DFT results

HfSn2S5Se [Cm], -4.5% uniaxial strain along [001], other dimensions held by optB88-vdW -> strain energy 10.35 meV per atom, σ_uniaxial (tensile > 0) -3.363 GPa
CdMnTe2 [Pmm2] by HISS (remark: not the ground state) -> hole conductivity effective mass (directional harmonic mean) 0.257 m0, maximum atom-resolved spin moment 4.732 μB
Li2BeSnTe4 [I-4] by HSE12s -> calculated energy band gap 1.71 eV
SrAg2Ga2 [I4/mmm] by DFT-PBEsol -> cell volume per atom 21.2 Å3/atom
AgY4Ga3 [P4/mmm] by DFT-r2SCAN -> cell volume per atom 23.1 Å3/atom
GaAl3Sb2As2 [Pmm2] by DFT-PBEsol -> empirical Vickers hardness estimate 5.139 GPa, longitudinal sound speed in the polycrystalline material 4.932 km/s, transverse sound velocity v_t of the polycrystalline aggregate 2.789 km/s, θ_D^el 312.5 K
Ta2HfB6 [P6/mmm], same cell size and shape as Ta2NbB6 by LDA (VWN) -> density of states N(E) averaged over approximately E_F ± 0.2 eV 0.245 states/eV per atom
K2PtF6 [Fm-3m] by vdW-DF2 (remark: without LO-TO splitting) -> highest Γ-point phonon frequency 531 1/cm
Zr3Ru2NiGa3 [P-62m] by DFT-PBEsol -> lowest zone-centre optic mode frequency (negative when imaginary) 113.6 1/cm
ScCu3 [Fm-3m] by DFT-r2SCAN -> ρ 7.028 g/cm³, average distance from each atom to its closest neighbor 2.625 Å, unit-cell parameter a 6.061 Å, average nearest-neighbor distance at the 8-coordinate Cu site 2.625 Å
NbAs [I4_1md], ε_biax = -2.4% in the (100) plane by SOGGA11 -> calculated energy band gap 0.00 eV [expt.: unstrained NbAs (I41md): band gap 0 eV (metallic, no gap)]
Mg3Cu2In [P4/mmm], -0.75% biaxial strain in the (001) plane by PBEsol+SOC -> density of states N(E) averaged over approximately E_F ± 0.2 eV 0.298 states/eV per atom
SrCdNBr [R-3m] by DFT-PBEsol -> shear modulus (VRH average) 25.37 GPa, Young's modulus E in the Hill approximation 67.10 GPa, C11 111.6 GPa, C12 45.73 GPa, C13 37.35 GPa
Rb2I2BrCl [Cm], (1,1) superlattice by DFT-r2SCAN -> ρ 3.415 g/cm³, average distance from each atom to its closest neighbor 3.085 Å, unit-cell parameter a 23.29 Å, lattice constant b 4.760 Å, unit-cell edge length c 4.739 Å, angle β between the conventional lattice vectors a and c 90.90 deg
Zr2Ta2Pt [I4/mmm] by DFT-PBEsol -> lowest zone-centre optic mode frequency (negative when imaginary) 81.84 1/cm, 300 K lattice-scattering resistivity in the basal plane 24.37 μΩ-cm, phonon-limited resistivity along the c axis at room temperature 32.84 μΩ-cm, total EPC strength λ 0.586, electron mean free path at room temperature 3.921 nm
SnGe3S2Se2 [R3m] by DFT-r2SCAN (remark: doubtful: it relaxed to a cell whose proportions differ from the given one's by over 8%) -> lowest zone-centre optic mode frequency (negative when imaginary) 40.44 1/cm, direction-averaged optical dielectric constant 17.67, n_∞ (orientational average) 4.203